With HSE06, we obtain for Ga2Al2GeO8 (space group C2/m) a calculated VBM–CBM gap of 4.97 eV. With HSE06, we obtain for scheelite SrWO4 a κ_lat (a axis, 300 K, HSE06 BTE) of 2.60 W/m-K, a BTE-calculated LTC along the b axis at 300 K using HSE06 of 2.60 W/m-K, a HSE06 lattice thermal conductivity κ_lat in the c direction at 300 K from the phonon Boltzmann equation of 2.51 W/m-K, a mean free path above which phonons carry half of the heat at 300 K (Boltzmann transport, HSE06) of 14.8 nm, an average isotopically pure lattice thermal conductivity at 300 K (BTE, HSE06) of 2.58 W/m-K and a four-phonon scattering fraction for heat-carrying phonons at 300 K (BTE, HSE06) of 7.3 %. In experiments on SrWO4 (I41/a), the thermal conductivity is 3.133 W/(m K) (in the basal plane, 303.15 K, laser flash diffusivity with DSC specific heat) and the thermal conductivity is 2.95 W/(m K) (along c, at 303 K, by the laser flash method, on a single crystal). Calculations on CdAlSbS (space group R3m) with strained cells' levels (r²SCAN, without spin-orbit coupling) yield an electron deformation potential of 2.6 eV. Calculations on Y4Ga4O11 (space group P1) with strained cells' levels (r²SCAN, without spin-orbit coupling) yield an electron deformation potential of 1.1 eV.